First-principles data

Formula, Symmetry, System, Functional, Remark, Volume [Å³ per atom], expt.
orthorhombic WCo, "Pmma, orthorhombic", -, PET-OMat-S (machine-learned potential), -, 13.2, -
2H-TaS2, P63/mmc, +3% uniaxial strain along [1-100], r2SCAN+D3(BJ), -, 19.6, unstrained TaS2 (P63/mmc): volume 19.18 Å³/atom (diffraction)
CdZn2S2Se, I-4m2, at 1 GPa, r²SCAN, -, 22.2, -
LiAg2NbSe2S2, P2, -, HSE06, -, 29.4, -
rhombohedral Cs3PS3, "R3m, rhombohedral", +1.5% axial strain in the [1-100] direction, TM, -, 32.7, -
ZrSiGe2O8, Immm, at 5 GPa, rigid-ion Morse (force field), -, 9.9, -
trigonal RbKPtF6, "P312, trigonal", -, SevenNet-0 (machine-learned potential), -, 21.3, -
tetragonal BVO4, "I-4, tetragonal", -, PBEsol, -, 15.0, -
cubic PtGaGe, "F-43m, cubic", -, r2SCAN+rVV10, -, 17.5, -
cubic WO2, "Fm-3m, cubic", -, HSE06, -, 9.7, WO2 (P21/c): volume 11.09 Å³/atom (diffraction)
hexagonal YScB4, "P6/mmm, hexagonal", -, HSE06, -, 11.0, -
rhombohedral In4As3Sb, "R3m, rhombohedral", -, PBEsol, -, 29.8, -
tetragonal NaInGeO4, "I-4, tetragonal", -, SevenNet-l3i5+D3(BJ) (machine-learned potential), -, 16.3, -
bct Si, I4/mmm, +1.5% uniaxial strain along [001], PBEsol, -, 21.3, unstrained Si (Fd-3m): volume 20.02 Å³/atom (diffraction)
BaSnPbO3, Cc, -, AM05, -, 21.4, -
K2NiF4-type Rb2ZnF4, "I4/mmm, tetragonal", -, PBE0, -, 17.1, -
Ca2AlCoO5, P1, -, PBEsol, not the ground state, 11.4, -
tetragonal CuNiGaAl, "P4mm, tetragonal", -, PBEsol, -, 12.3, -
titanite-type CaGe2O5, "C2/c, monoclinic", -2% axial strain in the [010] direction, PBEsol, -, 11.3, unstrained CaGe2O5 (P1): volume 11.28 Å³/atom (diffraction)
cubic RhAl3, "Pm-3m, cubic", -, PET-OMat-S (machine-learned potential), -, 14.5, -
trigonal SrAgZn2Si2, "P-3m1, trigonal", -, PBEsol, -, 18.7, -
tetragonal K2Mg2SbP, "P4mm, tetragonal", 1:1 superlattice, r²SCAN, -, 28.4, -
rhombohedral Pt2NiAl3, "R3m, rhombohedral", "biaxial ε∥ = +0.5%, (11-20) plane", HSE06, -, 16.5, -
GaAs, -, "biaxial ε∥ = -1%, (110) plane", GFN1-xTB (tight binding), -, 23.8, unstrained GaAs (F-43m): volume 22.59 Å³/atom (diffraction)